DFT results

| Compound | Symmetry | System | experimental value | Method | Remark | Result |
|---|---|---|---|---|---|---|
| cesium lutetium bromide Cs<sub>3</sub>LuBr<sub>6</sub> | No. 225 | at 1 GPa | - | RPBE | - | computed minimum direct energy gap 4.598 eV |
| Ni | I4/mmm | - | Ni (cubic close-packed, Fm-3m): density = 8.902 g/cm³ (298 K) | DFT-PBE | doubtful | crystal density 8.997 g cm⁻³; average distance from each atom to its closest neighbor 2.482 angstrom; mean distance between the nickel site and the 12 closest atoms 2.484 angstrom |
| TiSnSi<sub>2</sub>O<sub>8</sub> | No. 59 | - | - | DFT-r2SCAN | - | electron band mass 1.78 mₑ |
| HfZrO4 | Pc | -1.6% biaxial strain in the (001) plane | - | DFT-PBEsol | without LO-TO splitting | highest Γ-point phonon frequency 737 cm-1 |
| hexagonal diamond silicon | - | +2.4% biaxial strain in the (0001) plane | - | DFT-r2SCAN | - | lowest zone-centre optic mode frequency (negative when imaginary) 109.6 cm-1 |
| NbWAl10 | P312 | -1.5% biaxial strain in the (0001) plane | - | MACE-MPA-0 (machine-learned potential) | - | total energy per atom referenced to zero strain 6.366 meV atom⁻¹; average in-plane stress (σ<sub>xx</sub> + σ<sub>yy</sub>)/2 (tensile > 0) -4.586 GPa |
| silver | - | - | volume = 17.06 Å³/atom (diffraction) | DFT-PBE | - | atomic volume 17.8 Å³ per atom |
| IGZO | No. 160 | -1% biaxial strain in the (0001) plane | InGaZnO4 (amorphous): density = 5.9 g/cm³ (film, X-ray reflectivity) | DFT-PBEsol | - | lattice parameter a 3.284 angstrom; unit-cell parameter c 26.05 angstrom; crystal density 6.426 g cm⁻³; average distance from each atom to its closest neighbor 1.980 angstrom; minimum first-shell coordination distance d<sub>min</sub> of Zn 1.968 angstrom; distance from Zn to its farthest first-shell neighbor 1.987 angstrom |
| ordered Cd<sub>0.5</sub>Zn<sub>0.5</sub>O | No. 156 | +4.5% biaxial strain in the (0001) plane, other dimensions held | - | DFT-PBE | - | total energy per atom referenced to zero strain 35.65 meV atom⁻¹; average in-plane stress (σ<sub>xx</sub> + σ<sub>yy</sub>)/2 (tensile > 0) 8.156 GPa |
| ordered Y<sub>3</sub>Sc<sub>0.5</sub>In<sub>0.5</sub>N<sub>4</sub> | No. 10 | - | - | DFT-PBE | - | electron band mass 0.23 mₑ |
| Li4CaCdSi2 | R-3m | - | - | PBE+rVV10L | - | formation energy -0.21 eV/atom |
| niobium phosphide | No. 187 | -1.5% biaxial strain in the (0001) plane | - | DFT-PBE | - | atomic volume 15.9 Å³ per atom |
| ordered Ge<sub>0.25</sub>Si<sub>0.75</sub>O<sub>2</sub> | No. 71 | at 6 GPa | - | MACE-MPA-0 (machine-learned potential) | - | lowest zone-centre optic mode frequency (negative when imaginary) 209.8 cm-1 |
| Fe-Co-Ni compound Fe<sub>8</sub>CoNi<sub>3</sub> | No. 164 | - | - | DFT-PBEsol | - | net magnetic moment μ 1.81 Bohr magnetons per atom |
| sodium iron arsenide | No. 129 | - | a = 3.947 Å (tetragonal 111-type) | DFT-PBE | - | lattice parameter a 3.954 angstrom; unit-cell parameter c 6.981 angstrom; crystal density 4.678 g cm⁻³; average distance from each atom to its closest neighbor 2.596 angstrom; minimum first-shell coordination distance d<sub>min</sub> of Na 3.001 angstrom; distance from Na to its farthest first-shell neighbor 3.196 angstrom |
| Li3Fe3NbO8 | R-3m | -0.75% uniaxial strain along [0001] | - | DFT-PBE | - | atomic volume 10.4 Å³ per atom |
| gamma-Si3N4 | Fd-3m | -0.5% biaxial strain in the (001) plane | - | DFT-PBE | - | total energy per atom referenced to zero strain 0.812 meV atom⁻¹; average in-plane stress (σ<sub>xx</sub> + σ<sub>yy</sub>)/2 (tensile > 0) -2.896 GPa |
| sulvanite-type Cu3TaSe4 | P-43m | +2.4% uniaxial strain along [111] | - | LDA+U | - | atomic volume 21.4 Å³ per atom |
| strontium ruthenium iron oxide Sr<sub>2</sub>RuFeO<sub>6</sub> | No. 225 | - | - | DFT-PBEsol | doubtful | Hill-averaged shear modulus G<sub>H</sub> 78.68 GPa; E<sub>Hill</sub> 195.1 GPa; elastic constant C<sub>11</sub> 214.3 GPa; elastic constant C<sub>12</sub> 80.16 GPa; elastic constant C<sub>44</sub> 87.53 GPa; ν (Hill average) 0.240 |
| In2B3As5 | Fmm2 | at 0.5 GPa | - | rev-vdW-DF2 | doubtful | lattice parameter a 5.842 angstrom; lattice parameter b 18.84 angstrom; average distance from each atom to its closest neighbor 2.137 angstrom |
| sodium calcium yttrium selenide Na<sub>3</sub>CaYSe<sub>4</sub> | No. 215 | - | - | SevenNet-l3i5 (machine-learned potential) | - | polycrystalline longitudinal sound velocity 3.940 km/s; transverse acoustic velocity v<sub>T</sub> in polycrystalline form 1.940 km/s; Debye temperature from elastic constants 205.4 K |
| Ta3NbRu4 | I4/mmm | +3.6% uniaxial strain along [001] | - | MACE-MPA-0 (machine-learned potential) | - | atomic volume 16.4 Å³ per atom |
| IrCoNiSi6 | Imm2 | - | - | SevenNet-l3i5 (machine-learned potential) | - | atomic volume 13.9 Å³ per atom |
| Sn-In compound SnIn | No. 12 | on the lattice of AgIn | - | revPBE | - | near-Fermi-level density of states (DOS, window half-width ≈ 0.2 eV) 0.467 states/eV per atom |